Simulation summary

GGA-PBEsol predicts that N<sub>7</sub>Nd<sub>3</sub>Th<sub>4</sub> (R3, no. 146) has an enthalpy of formation of -1.62 eV atom⁻¹. In the lab, SbSe2Tl (Cmmm) shows a volume of 28.21 Å³/atom (diffraction). r2SCAN+rVV10 gives SbSe<sub>2</sub>Tl (P2<sub>1</sub>/m, no. 11) a volume of 28.1 Å³ per atom. derived from AMSET without the carriers' screening of phonons (r2SCAN's bands fitted to HSE06's, with spin-orbit coupling), and from the phonons' Boltzmann equation (r2SCAN+D4) predicts that GeI<sub>2</sub>La<sub>2</sub> (R-3m, no. 166) (temperature: 300) has a peak n-type ZT at 900 K with the lattice thermal conductivity scaled from 300 K of 1.13. r²SCAN gives rock-salt RbH (Fm-3m) a calculated Kane parameter E<sub>p</sub> for the transition across the lowest direct bandgap of 2.21 eV. r²SCAN gives CaLaAgSeS2 (R3m) an enthalpy of formation of -1.81 eV atom⁻¹. In the lab, La2O4Pd (I4/mmm) shows a volume of 14.82 Å³/atom (diffraction). r²SCAN gives T′-La<sub>2</sub>O<sub>4</sub>Pd (I4/mmm, no. 139) a volume of 14.8 Å³ per atom. r²SCAN gives a (01-15)-oriented surface of CLa<sub>4</sub>PtTe<sub>2</sub> (R-3m, no. 166) a surface energy γ of 0.61 J/m². phonons at Γ and the response to a field (r2SCAN+U) predicts that Cu<sub>2</sub>MgO<sub>4</sub> (I4<sub>1</sub>/amd, no. 141) has a DC dielectric constant specified in the AMSET settings of 9.2 and an effective POP energy of 53 meV.